First-principles data

BaCrAlO$_{4}$ (C2, #5); r²SCAN; largest spin moment on one atom 2.850 μB
LuFe$_{4}$Al$_{8}$ (I4/mmm, #139); GGA-PBE; largest spin moment on one atom 1.430 μB; vs experimental value: ordered moment 1.3 μB (for Fe)
BaLa$_{2}$CoO$_{5}$ (P4/mbm, #127); r²SCAN; largest spin moment on one atom 2.580 μB
GaFe$_{3}$O$_{6}$ (R3, #146); HSE; largest spin moment on one atom 4.161 μB
GeCrTe3, sheet; GGA-PBE; largest spin moment on one atom 3.460 μB
VO2 (Pnma); PW91; largest spin moment on one atom 1.007 μB
Ca$_{2}$MnMoO$_{6}$ (R-3m, #166); PBE+U; largest spin moment on one atom 4.540 μB
sodium gadolinium bromide Na3GdBr6 (R3, no. 146), +1.5% uniaxial strain along [0001], other dimensions held; GGA-PBE; largest spin moment on one atom 6.765 μB; energy relative to the unstrained cell 0.463 meV/atom; uniaxial stress, positive in tension 0.362 GPa
CrFeCoZn (F-43m); DFT-LDA (remark: doubtful: the cells may be in different spin or electronic states, so their differences needn't come from the stated change); largest spin moment on one atom 1.988 μB
HgNi$_{2}$As$_{2}$O$_{8}$ (Fddd, #70); PBE+U; largest spin moment on one atom 1.790 μB
CsFeS$_{2}$ (Immm, #71), +1% [010] uniaxial strain; GGA-PBEsol; largest spin moment on one atom 3.093 μB
Ru$_{2}$Cr$_{4}$O$_{11}$ (C2/m, #12); r²SCAN; largest spin moment on one atom 2.710 μB
karelianite (V$_{2}$O$_{3}$); PBE+D2; largest spin moment on one atom 0.901 μB; vs experimental value: ordered moment 1.2 μB (for V)
Hf2VN3 (P21/m); HSE; largest spin moment on one atom 2.163 μB
VMoO5, sheet, +2% uniaxial strain in its plane, at right angles to a shortest lattice vector; GGA-PBEsol (remark: doubtful); largest spin moment on one atom 0.344 μB
Rb4CuFeF8 (I4/mcm); PBE+U; largest spin moment on one atom 3.790 μB
Hf2TiVO8 (Cm), -2.25% uniaxial strain along [001]; mBJ; largest spin moment on one atom 0.922 μB
CuF$_{2}$, atomically thin sheet; DFT-LDA; largest spin moment on one atom 0.676 μB
rutile-type FeF$_{2}$, applied [110]–[001] shear of +2.25%; r2SCAN+rVV10; largest spin moment on one atom 3.408 μB; vs experimental value: unstrained FeF2 (P42/mnm): ordered moment 4 μB (for Fe, 23 K)
Rb$_{2}$MnSe$_{2}$O$_{6}$ (R-3m, #166); r²SCAN; largest spin moment on one atom 4.580 μB
Sr$_{5}$Mn$_{2}$SbO$_{10}$ (I4/mmm, #139); r²SCAN; largest spin moment on one atom 3.350 μB
FeAl (Pm-3m, #221); HSEsol; largest spin moment on one atom 0.985 μB; vs experimental value: ordered moment 0 μB (for Fe)
K2CuF4 (Fmmm); LAK (remark: not the ground state); largest spin moment on one atom 0.780 μB
Sr$_{4}$Mn$_{5}$As$_{5}$ (Amm2, #38); GGA-PBE; largest spin moment on one atom 3.750 μB